Calculated properties

Within PBE+U, BaCa₂Co₆O₁₂ (No. 174) is found to have an enthalpy of formation of -1.81 eV per atom. Sc₅AlN₆ (No. 12) (-1% biaxial strain in the (001) plane) was studied in GGA-PBE, where its strain energy equals 3.500 meV per atom and its mean in-plane normal stress in the tension-positive convention equals -4.912 GPa. Within GGA-PBEsol, perovskite KMgF₃ (+2% biaxial strain in the (001) plane) is found to have a total (electronic + ionic) dielectric constant of 7.7. When unstrained KMgF3 (Pm-3m) is measured, the static permittivity is 5.39 (single crystal, infrared reflectivity at room temperature). Within GGA-PBE, TaNbO₅ (No. 6) is found to have an atomic volume of 14.1 Å³/atom.